First-principles data

We ran PBEsol on KTaO3 (Pm-3m) and found that its mean atomic volume is 12.7 Å^3/atom. In the lab, KTaO3 (Pm-3m) shows a volume of 12.69 Å³/atom (298 K, diffraction). When ordered Cd₀.₂₅Hg₀.₂₅Zn₀.₅Se (Cm) (ε_[100] = -1%, uniaxial) is calculated with PET-MAD-S 1.6+D3(BJ) (machine-learned potential), the wavenumber of the lowest-lying optical phonon at the Brillouin zone centre (negative if imaginary) is 25.00 cm⁻¹. When ordered Sc₀.₈In₀.₂N (I4/m) is calculated with GAM, the directional harmonic mean hole mass ⟨1/m_h*⟩⁻¹ is 0.428 m₀. When the Mg-Zn-Ga compound Mg₂ZnGa₅ (Cmmm) is calculated with PBEsol, the mean atomic volume is 17.4 Å^3/atom.